Simulation summary

We ran GGA-PBEsol on Hf3O8Zr [#121] (remark: doubtful) and found that its mh* (harmonic average over directions) is 1.284 m_0.

In experiments on BP (F-43m), the smallest direct gap is 4.25 eV (film, photo- and electroreflectance). When boron phosphide (BP) [#194] is calculated with optB88-vdW (remark: doubtful: the gap is so narrow that the bands may be crossed or inverted), the theoretical minimum vertical band gap is 0.211 eV.

We ran r²SCAN on stannite-type Cu2GeHgS4 (+2% biaxial strain in (001), no Poisson relaxation) and found that its mean nearest-neighbour distance is 2.331 Å, its shortest Ge–neighbor distance in the first coordination shell is 2.274 Å and its largest Ge–ligand distance in the first coordination shell is 2.274 Å.

When GaN6Sc4Y [#8] (+1% isotropic strain within the (100) plane) is calculated with PET-OMat-S (machine-learned potential), the volume is 12.1 Å3/atom.

When Ti3HfCP3 [R3m] (-4.5% uniaxial strain along [0001]) is calculated with r²SCAN, the density of states within about 0.2 eV of the Fermi energy is 0.501 states/eV per atom.

As measured, W (Im-3m) has a volume of 15.85 Å³/atom (diffraction). When W [Im-3m] is calculated with revPBE, the volume is 16.3 Å3/atom.

We ran MEAM (force field) on Al2CoNi [#123] (strained +3% in shear between [100] and [001]) and found that its energy difference ΔE with respect to the unstrained lattice is 4.139 meV per atom and its τ is 3.735 GPa.

When LAO (LaAlO3) [#74] (+3.6% biaxial strain in (001), no Poisson relaxation) is calculated with r2SCAN+D4 (remark: doubtful), the mh* (harmonic average over directions) is 1.718 m_0.

When theta-aluminum oxide (ε_[001] = -1.2%, uniaxial) is calculated with GGA-PBEsol, the largest Al–ligand distance in the first coordination shell is 1.996 Å and the average strain perpendicular to the loading direction is 0.377 %.

When A15 triniobium aluminide is calculated with GGA-PBEsol, the volume is 17.0 Å3/atom.

When Fe2Mn [#69] (-4.5% isotropic strain within the (001) plane) is calculated with MEAM (force field), the volume is 11.2 Å3/atom.

When MoS4V [#187] (at p = 1.5 GPa) is calculated with rev-vdW-DF2, the volume strain εV is -2.998 %.